potassium magnesium chloride [P4/mbm] by r2SCAN → volume 24.1 Å³/atom
RuCu2AlSi [P4/mmm] by r2SCAN → volume 12.4 Å³/atom
Nb2Se [P4/nmm] by r²SCAN+rVV10 → volume 19.0 Å³/atom [measured: Nb2Se (C2/m): volume = 18.51 Å³/atom (diffraction)]
alpha-lanthanum metaborate by r²SCAN+rVV10 → volume 10.4 Å³/atom [measured: volume = 10.60 Å³/atom (diffraction)]
LiPdH2 [P4/mmm] by r2SCAN → volume 7.8 Å³/atom
PbSnSe2 [R-3m] by r²SCAN+rVV10 → volume 27.9 Å³/atom
K2NbO3(OH) [P1] by r2SCAN → volume 13.4 Å³/atom
Li2HgBeF6 [C2] by r2SCAN → volume 13.4 Å³/atom
GaSnAsS [R3m] by PBE → volume 25.5 Å³/atom
SrGa2Te4 [I-4] by r²SCAN+rVV10 → volume 34.0 Å³/atom [measured: SrGa2Te4 (Cccm): volume = 32.54 Å³/atom (diffraction)]
BaBiN [Pmmn] by r²SCAN+rVV10 → volume 25.8 Å³/atom
YZn2 [Fd-3m] by PBEsol → volume 18.3 Å³/atom
Mn2Rh4SnSb [R-3m] by r2SCAN → volume 15.4 Å³/atom
LiScAs2O7 [C2] by r2SCAN → volume 12.4 Å³/atom
Li2BaGeO4 [P3_121] by r2SCAN → volume 13.1 Å³/atom
CaTeBrF [P4/nmm] by r²SCAN+rVV10 → volume 24.0 Å³/atom
NaCdAs [Pnma] by r2SCAN → volume 22.7 Å³/atom [measured: volume = 22.71 Å³/atom (diffraction)]
Mg2GaB2 [P6_3/mmc] by r2SCAN → volume 13.3 Å³/atom
Li4HgP2 [R3m] by r2SCAN → volume 15.6 Å³/atom
K2OsO2(OH)4 [I4/mmm] by r²SCAN+rVV10 → volume 10.3 Å³/atom [measured: volume = 11.30 Å³/atom (173 K, diffraction)]
KTlCl2 [P4/mmm] by r²SCAN+rVV10 → volume 31.3 Å³/atom
LiAsP2O7 [P2_1] by PBEsol → volume 13.4 Å³/atom
MgAl2Cl6 [R-3] by r2SCAN → volume 26.8 Å³/atom
Cd2As3I [C2/c] by HSE06 → volume 27.3 Å³/atom [measured: volume = 26.35 Å³/atom (diffraction)]
Na3VS4 [I-43m] by r2SCAN → volume 21.7 Å³/atom [measured: Na3VS4 (P-421c): volume = 22.65 Å³/atom (293 K, diffraction)]
SrCdSn2O6 [C2/m] by HSE06 → volume 15.9 Å³/atom
KNa2B3O6 [Cc] by r2SCAN → volume 12.0 Å³/atom
BaZnInPb2 [I4mm] by r2SCAN → volume 30.1 Å³/atom
RbBaBi [P6_3/mmc] by r²SCAN+rVV10 → volume 41.4 Å³/atom
HfNi4P2 [P42/mnm] by PBEsol → volume 11.8 Å³/atom
ScZrTc4 [F-43m] by r2SCAN → volume 16.9 Å³/atom
LaAu [Cmcm] by r²SCAN+rVV10 → volume 27.2 Å³/atom